| Compound | Space group | System | observed | Functional | Remark | Result |
|---|---|---|---|---|---|---|
| elemental silver (Ag) | - | (001) surface plane, 6.1 Å film | work function = 4.64 eV (fcc, single crystal, (001) face) | DFT (PBEsol) | - | work function 4.50 eV |
| monoclinic indium tribromide (InBr₃) | C2/m | 2D sheet, 2 layers | - | HSE06@PBE | - | ionization potential 8.06 eV |
| rhombohedral InGaSSe | R3m | - | - | PET-OMat-S+D3(BJ) (machine-learned potential) | - | shear modulus (Hill average) 16.65 GPa; Young's modulus (Hill average) 41.99 GPa; elastic constant C11 81.71 GPa; elastic constant C12 22.57 GPa; elastic constant C13 10.21 GPa; elastic constant C33 37.50 GPa |
| monoclinic indium(II) selenide | C2/m | 2D sheet, 1 layer | InSe (layered, R3m): electron affinity = 4.45 eV (few layers) | PBE+D3 | - | electron affinity 3.68 eV |
| rhombohedral ordered Ge₁.₅Si₁.₅N₄ | R3 | neutral missing N atom (next to 1 Ge and 2 Si), 28-atom cell, from the pure elements | - | PBE+D3(BJ) | doubtful: it includes the strain energy of another functional's geometry | formation energy 4.22 eV |
| triclinic CaAl₂Ga₂O₇ | P1̄ | - | - | DFT (PBE) | - | mean distance from Al to its 4 nearest neighbours 1.783 Å |
| rhombohedral ordered MoS₁.₅Se₀.₅ | R3m | - | - | PBE+D3(BJ) | - | lattice constant a 3.184 Å; lattice constant c 36.42 Å |
| 1T-PtSSe | - | 2D sheet, 4 layers | - | LDA (VWN) | doubtful | density of states within about 0.2 eV of the Fermi level 0.170 states/eV per atom |
| orthorhombic Na₆AuCuO₄ | Cmmm | neutral missing Na atom (site 2 of 4), 48-atom cell, from the pure elements | - | SevenNet-0 (machine-learned potential) | - | formation energy 2.06 eV |
| cubic YTaW₄ | F4̄3m | - | - | DFT (PBE) | - | density of states within about 0.4 eV of the Fermi level 0.476 states/eV per atom |
| monoclinic SnPtTe₄ | P2/m | neutral Sn antisite on the Pt site, 24-atom cell | - | PBE+D3(BJ) | - | density of states within about 0.4 eV of the Fermi level 0.433 states/eV per atom |
| monoclinic magnesium metagermanate (MgGeO₃) | Cm | Ga dopant on a Ge site (6-fold site), 25% Ga | - | PBE+D3(BJ) | doubtful | largest spin moment on one atom 0.266 μB |
| cubic Cs₂InAlCl₆ | Fm3̄m | - | - | DFT (PBEsol) | - | bulk modulus 24 GPa |
| cubic tripotassium antimonide | Fm3̄m | (110) surface plane, 11.9 Å film | K3Sb (phase not stated): ionisation energy = 2.6 eV (film, photoelectric threshold energy, photoemission threshold) | DFT (PBE) | - | ionization potential 2.66 eV |
| triclinic Li₈Se₃SO₁₆ | P1 | - | - | r2SCAN meta-GGA | - | density 2.752 g/cm³; mean distance to the nearest neighbour 1.692 Å; lattice constant a 5.086 Å; lattice constant b 8.395 Å; lattice constant c 8.618 Å; mean distance from S to its 4 nearest neighbours 1.482 Å |
| rhombohedral Mg₂CdZn₂O₅ | R3m | - | - | HSEsol | - | theoretical widest gap near the Fermi level 2.005 eV; theoretical gap between filled and empty levels 2.005 eV |
| hexagonal ordered WS₀.₅Se₁.₅ | P6̄m2 | I dopant on a Se site (site 3 of 3), 1 in 18 | - | DFT-LDA | doubtful | net spin moment of the cell 0.004 μB; largest spin moment on one atom 0.000 μB |
| rhombohedral YScAl₂O₆ | R32 | - | - | AM05 | - | hole mass (harmonic mean over directions) 0.913 m_e |
| orthorhombic Ti₂CSi | Pmn2₁ | - | - | PW91 | doubtful: it includes the strain energy of another functional's geometry | formation energy -0.53 eV per atom |
| trigonal NbWS₃Se | P3m1 | neutral missing S atom (site 2 of 3), 24-atom cell | - | PBE+D3(BJ) | - | mean outward shift of the defect site's first shell of neighbours -0.042 Å; largest shift of a host atom 0.046 Å |
| orthorhombic lithium metagermanate (Li₂GeO₃) | Cmc2₁ | (100) surface plane, 14.5 Å film | bulk Li2GeO3 (Cmc21): optical gap = 6.0 eV | HSE06@PBE | - | theoretical smallest direct gap 5.673 eV |
| trigonal Na₂PdC₂ | P3̄m1 | As dopant on a C site, 1 in 12 | undoped Na2PdC2 (P-3m1): smallest direct gap = 2.09 eV (powder, diffuse reflectance) | DFT (PBEsol) | - | theoretical widest gap near the Fermi level 0.514 eV; theoretical gap between filled and empty levels 0.000 eV |
| monoclinic MnFe₆ | C2/m | (100) surface plane, 4.4 Å film | - | r2SCAN meta-GGA | - | density of states within about 0.2 eV of the Fermi level 0.970 states/eV per atom; spin polarisation near the Fermi level -34.20 %; largest spin moment on one atom 2.948 μB |
| trigonal Sc₂InN₃ | P3̄m1 | - | - | HSE06 hybrid DFT | - | theoretical smallest direct gap 3.362 eV |
| triclinic Ga₃AlAs₂P₂ | P1 | Cd dopant on a Ga site (site 3 of 3), 1 in 12 | - | PET-OMat-S (machine-learned potential) | - | substitution energy 0.99 eV |
| orthorhombic NaGeNO | Pca2₁ | - | - | DFT (PBEsol) | - | formation energy -1.09 eV per atom |
| ZrTiSe2S2 | P3m1 | P substituting for S (site 3 of 4), 1 in 12 | - | r²SCAN+rVV10 | doubtful: it includes the strain energy of another functional's geometry | substitution energy 2.85 eV |
| tetragonal Hf₂TaNbC₄ | P4/mmm | (110) surface plane, 9.1 Å film | - | PET-MAD-S 1.6 (machine-learned potential) | - | surface energy 1.63 J/m² |
| rhombohedral ordered In₀.₅Ga₀.₅Se | R3m | - | - | PBE0@PBE | - | theoretical smallest direct gap 1.524 eV |
| NbMoS3 | P21/m | - | - | LAK | - | density of states within about 0.4 eV of the Fermi level 0.334 states/eV per atom |
| monoclinic In₃GaSeS₃ | Pm | - | - | PBE+D3(BJ) | - | mean distance from Se to its 3 nearest neighbours 2.578 Å; mean distance from S to its 3 nearest neighbours 2.501 Å |
| hexagonal hafnium monosilicide (HfSi) | P6₃/mmc | - | - | WC | - | theoretical band gap 0.00 eV |